DFT results

Compound, Space group, System, Functional, Remark, Result, observed
rhombohedral GeSb2Se4, No. 160, -, r2SCAN+rVV10, -, cell volume per atom 26 Å^3/atom, -
(100)-oriented tetragonal lead zirconate titanate 50/50 surface, No. 107, -, r²SCAN, -, γ_surf 1.0 J m-2, -
orthorhombic RbTcN2, No. 64, -, r²SCAN, -, modulus of rigidity (G) 16 GPa; E-modulus 43 GPa, -
monoclinic Ca4RuSi, No. 8, -, r²SCAN, -, ΔEf -0.3 eV atom⁻¹, -
(11-23)-oriented rhombohedral ordered Ga0.2Al0.8N surface, No. 160, -, r²SCAN, may be polar, γ_surf 2.6 J m-2, -
Bi2Ti2O7, Fd-3m, (331) surface, r²SCAN, -, γ_surf 0.6 J m-2, -
tetragonal Cu2ZnO2, No. 92, -, HSEsol, -, calculated energy band gap 1.8 eV, -
monoclinic HgSi2O5, No. 14, -, r2SCANh, without LO-TO splitting, top zone-centre optical mode 1224 1/cm, -
Cu3Au3Ta2Te8, R3m, -, r2SCAN+rVV10, -, bulk elastic modulus 35 GPa, -
tetragonal xenon dihydride, No. 139, -, r2SCAN+rVV10, -, total magnetic moment per atom 0.0 μ_B/atom, -
NiV2O6, C2/m, -, r²SCAN, -, ΔEf -2.2 eV atom⁻¹, -
(107)-oriented tetragonal Fe8Co3Pt surface, No. 139, -, r²SCAN, -, γ_surf 2.6 J m-2, -
trigonal SnSeS, No. 164, -, HSE, -, calculated energy band gap 1.3 eV, "SnSeS (alloy, P-3m1): band gap = 1.59 eV (nanostructure, diffuse reflectance)"
tetragonal CuFe4AlS8, No. 81, -, r²SCAN, -, cell volume per atom 20 Å^3/atom, -
Co3AlSi5, Imm2, -, r²SCAN, -, ΔEf -0.4 eV atom⁻¹, -
monoclinic Na2GaAlSn4, No. 4, temperature: 300, r²SCAN, -, κL along c at 300 K (r2SCAN-BTE) 1.16 W/(m·K), -